DFT results

Au2SiSb (R-3m) | MS-B86bl | V/N 20 Å³ per atom
ordered BaAs0.25P2.75 (P1) | PBEsol | V/N 24 Å³ per atom
Pb2Cd2S3Te (Pm), +1.5% uniaxial strain along [010] | HISS | V/N 30 Å³ per atom
m-LaNbO4 | PBEsol | V/N 14 Å³ per atom; vs experimental value: volume 13.95 Å³/atom (diffraction)
Sr2ScRuO6 (Fm-3m) | HSEsol (remark: not the ground state) | V/N 12 Å³ per atom
LaAuGa3 (I4mm) | PBEsol | V/N 20 Å³ per atom
CaCuGa2Ge (I4mm) | r²SCAN | V/N 18 Å³ per atom
AlCu (P6/mmm), +2.4% [1-100] uniaxial strain | LDA | V/N 15 Å³ per atom; vs experimental value: unstrained AlCu (C2/m): volume 14.03 Å³/atom (diffraction)
Cu2MnSnSSe3 (Cm) | r2SCAN+rVV10 | V/N 22 Å³ per atom
NaCaSeCl (R3m) | r²SCAN | V/N 25 Å³ per atom
Pt4Zn3Al (I4/mmm) | optPBE-vdW | V/N 15 Å³ per atom
Ba2Sr3Pd (Immm), (001) plane strained biaxially by -2.4% | HSE06 | V/N 50 Å³ per atom
RbNa2P (Pmmn) | PET-OMAD-S (machine-learned potential) | V/N 29 Å³ per atom
SrScIn (P4/nmm) | PBEsol | V/N 31 Å³ per atom
Rh6CuNiAl4 (I4/mmm), (100) plane strained biaxially by -0.75% | PET-OMat-S (machine-learned potential) | V/N 13 Å³ per atom
ordered Mg0.25Cd0.75Se0.25Te0.75 (Pmm2), -1% [010] uniaxial strain | r²SCAN | V/N 33 Å³ per atom
FrTl2NbS4 (I-42m) | mBEEF | V/N 34 Å³ per atom
CaTa2O6 (P4/mmm) | r2SCAN+rVV10 | V/N 13 Å³ per atom; vs experimental value: CaTa2O6 (Pnma): volume 12.41 Å³/atom (diffraction)
Ag2HgGeS2Te2 (C2) | LC-ωPBE | V/N 26 Å³ per atom
cinnabar CdTe, (10-10) plane strained biaxially by +2.4% | PBEsol | V/N 31 Å³ per atom; vs experimental value: unstrained CdTe (F-43m): volume 34.01 Å³/atom (diffraction)
Sr3CaLi2 (P4/mmm) | WC | V/N 39 Å³ per atom
ZrNi2Si2 (I4/mmm) | optB86b-vdW | V/N 14 Å³ per atom; vs experimental value: volume 13.61 Å³/atom (diffraction)
MgY3N (Pm-3m) | PET-OMAD-S (machine-learned potential) | V/N 22 Å³ per atom
SiO2 (Pnma) | r²SCAN | V/N 8 Å³ per atom; vs experimental value: SiO2 (P3221): volume 12.55 Å³/atom (diffraction)